Computed values

| formula | space group | system | theory | remark | result | experiment |
|---|---|---|---|---|---|---|
| sodium ferrite | C2/m, #12 | biaxial ε_∥ = +1.5%, (001) plane | LAK | - | calculated band gap 1.36 eV | - |
| tantalum pentoxide | I4/mmm, #139 | - | PBEsol | - | energy relative to the Pbam structure 55.46 meV/atom | - |
| ordered Ta0.8Nb0.2C | R-3m, #166 | - | r2SCAN | - | volume 11.2 Å³/atom | - |
| BiAlS3 | R3c | at 1.5 GPa | PET-OMat-S (machine-learned potential) | - | volume 21.3 Å³/atom | - |
| CdSnS2 | P3m1, #156 | constrained to the CdZnS2 lattice | PBEsol | doubtful: the gap is so narrow that the bands may be crossed or inverted | calculated smallest direct gap 0.309 eV | - |
| ordered LiTa0.5Nb0.5O3 | C2, #5 | - | PW91 | doubtful | hole mass (harmonic mean over directions) 1.456 m_e | - |
| PbHgS2 | P3m1, #156 | - | PBE | - | electron effective mass 0.18 m_e | - |
| TlAlO2 | Fd-3m, #227 | constrained to the CsAlO2 lattice | HSE06@PBE | - | calculated band gap 3.49 eV | - |
| PbSiGe2 | P3m1, #156 | - | PBEsol | - | density of states within about 0.2 eV of the Fermi level 0.190 states/eV per atom | - |
| CrSe | F-43m | - | PBE | - | formation energy -0.18 eV/atom | - |
| ordered Sn0.5Ge0.5S | R-3m, #166 | - | SevenNet-l3i5 (machine-learned potential) | without LO-TO splitting | highest zone-center phonon 248 cm-1 | - |
| rhombohedral LaAlO3 | R-3c | +1% uniaxial strain along [0001] | HSE06+D3(BJ) | - | calculated smallest direct gap 5.598 eV | unstrained LaAlO3 (perovskite, R-3c): band gap 5.6 eV |
| Ta2VN3 | P-6, #174 | - | PBE | - | density of states within about 0.2 eV of the Fermi level 0.198 states/eV per atom; Drude plasma energy (mean over directions) 2.716 eV; Drude plasma energy (in the basal plane) 2.716 eV; Drude plasma energy (along c) 2.718 eV; resistivity times mean free path, ρλ (mean over directions) 31.38 10⁻¹⁶ Ω m²; resistivity times mean free path, ρλ (in the basal plane) 29.97 10⁻¹⁶ Ω m² | - |
| stannite copper zinc germanium selenide | - | biaxial ε_∥ = +2%, (001) plane | LDA | - | volume 21.0 Å³/atom | unstrained Cu2ZnGeSe4 (I-42m): volume 21.73 Å³/atom (diffraction) |
| ordered ZrS1.25Se0.75 | - | sheet | HSE06 | - | electron affinity 5.03 eV | - |
| dicobalt phosphide | Fm-3m, #225 | - | PET-OMat-S (machine-learned potential) | without LO-TO splitting | highest zone-center phonon 400 cm-1 | - |